ScIn2N3 in #36, (1 0 0) slab, 16.0 Å thick / PBE / electron affinity 4.26 eV
BaLiTeF in #129, (1 0 0) slab, 8.9 Å thick / rSCAN / electron affinity 1.71 eV
TaRhS4, nanosheet / r²SCAN+rVV10 / electron affinity 5.50 eV
α-GeSe, nanosheet, 2 monolayers / HSE06@PBE / electron affinity 3.32 eV; vs experiment: GeSe (Pnma): electron affinity = 4.27 eV (ionisation energy less the band gap)
zincblende HfC, (1 1 0) slab, 3.5 Å thick / PBEsol / electron affinity 3.19 eV
KO3Cl phase II in R3m, (11-20) surface, 11.4 Å film / r2SCAN (remark: doubtful) / electron affinity 0.92 eV
InGaAlAs3 in #44, (0 1 0) slab, 10.3 Å thick / PBEsol / electron affinity 4.33 eV
HfZrSn4S12, sheet / PBE / electron affinity 5.66 eV
W2S3Se in #8, nanosheet, 2 monolayers / PBE+D3(BJ) (remark: doubtful) / electron affinity 3.52 eV
Ga2AsP in #8, (0 1 0) slab, 11.7 Å thick / PBEsol / electron affinity 3.99 eV
PdSeO3 in #11, nanosheet, thickness 1 layer / rev-vdW-DF2 / electron affinity 4.33 eV
KNaH2, thin film exposing the (110) face, ~10 Å thick ({100} of the parent cubic lattice), outermost K replaced by Tl / LDA / electron affinity 2.30 eV
KAgSb2S4 in #5, (1 0 0) slab, 13.6 Å thick / PBE+D4 / electron affinity 3.43 eV
antifluorite Li2Se, (1 1 1) slab, 3.4 Å thick / PBE0@PBE / electron affinity 1.11 eV
Ga2AlAs3 in #156, (11-20) slab, 6.1 Å thick / PBE / electron affinity 4.79 eV
Mg2CdZnO4 in #156, (11-20) slab, 4.9 Å thick / PBE / electron affinity 3.71 eV
ZrTiPt2Si2 in #31, (1 0 0) slab, 3.8 Å thick / r2SCAN / electron affinity 4.35 eV
Si2N2O in Cmc21, (010) surface, 8.3 Å film / PBE / electron affinity 3.55 eV
zincblende MgSe in #216, (1 1 0) slab, 12.6 Å thick / r2SCAN / electron affinity 3.13 eV
InScO3 in R3c, (11-20) surface, 10.9 Å film / r2SCAN / electron affinity 4.22 eV
rock-salt PbSe in Fm-3m, (001) surface, 9.2 Å film / SCAN / electron affinity 3.66 eV; vs experiment: PbSe (Fm-3m): electron affinity = 4.2 eV
chalcopyrite AgInSe2 in #122, (1 1 0) slab, 6.6 Å thick / PBEsol / electron affinity 4.13 eV
W2MoS3Se3 in #8, nanosheet, thickness 1 layer / PBE0@PBE (remark: doubtful) / electron affinity 3.17 eV
HfZrS4 in #12, nanosheet, 2 monolayers / PBE+D3(BJ) / electron affinity 5.31 eV
Al3SbAs2 in P3m1, (11-20) surface, 8.3 Å film / WC / electron affinity 4.08 eV
wurtzite AlN, (10-10) slab, 10.8 Å thick / r2SCAN / electron affinity 2.64 eV; vs experiment: AlN (wurtzite, P63mc): electron affinity = 1.9 eV (298 K)
In2AsSb in #156, (11-20) slab, 9.0 Å thick / revPBE+D3(BJ) / electron affinity 3.92 eV
Cd2SSe in P3m1, (11-20) surface, 6.3 Å film / PBE / electron affinity 3.99 eV
MgO, (0001) film, about 11 Å thick, with Zn for the outermost Mg / HSE06@PBE / electron affinity 3.57 eV
Sb2Te3 in R-3m, sheet, 1 layer / LDA / electron affinity 4.23 eV
Sb2SSeI2 in #26, nanosheet, 2 monolayers / LDA / electron affinity 4.65 eV
In2S3 in #167, (10-11) slab, 5.5 Å thick / PW91 / electron affinity 4.76 eV